{"compound": "2H-VTe2", "system": "in the unit cell of MoTe2", "method": "HSE03", "calculated E_g [eV]": 0.52}
{"compound": "delafossite GaCuO2", "system": "at 5 GPa", "method": "PBEsol+D3", "calculated E_g [eV]": 1.04, "lab value": "GaCuO2 (R-3m) at ambient pressure: band gap = 2.55 eV (powder, optical absorption)"}
{"compound": "MgZn3S3Se", "space_group": "R3m", "method": "TASK", "calculated E_g [eV]": 3.34}
{"compound": "monoclinic Cd3LiRbO4", "space_group": "Cm", "method": "revTPSS", "calculated E_g [eV]": 0.81}
{"compound": "monoclinic Ga2O3", "method": "hybrid DFT (HSE06)", "calculated E_g [eV]": 4.18, "lab value": "band gap = 4.6 eV (β)"}
{"compound": "orthorhombic GaSc4As5", "space_group": "Imm2", "method": "HISS+SOC", "calculated E_g [eV]": 2.09}
{"compound": "monoclinic SnZnO3", "space_group": "C2/m", "method": "vdW-DF-cx", "calculated E_g [eV]": 1.57, "lab value": "SnZnO3 (phase not stated): band gap = 3.5 eV (1e+20 carriers per cm³)"}
{"compound": "trigonal BaSi2", "space_group": "P-3m1", "system": "at 1 GPa", "method": "TM", "calculated E_g [eV]": 0.00, "lab value": "BaSi2 (Pnma) at ambient pressure: band gap = 1.24 eV (diffuse reflectance)"}